Computed values

r²SCAN+D3(BJ) predicts that TiSn2S3Se3 (P3m1) (-0.8% biaxial strain in the (0001) plane) has a volume of 23.0 Å³ per atom.
Experimentally, Ga2O3 (C2/m) at ambient pressure has a volume of 10.44 Å³/atom (273 K, diffraction). MACE-MPA-0 (machine-learned potential) predicts that alpha-Ga2O3 (R-3c) (at 2 GPa) has a volume of 9.9 Å³ per atom.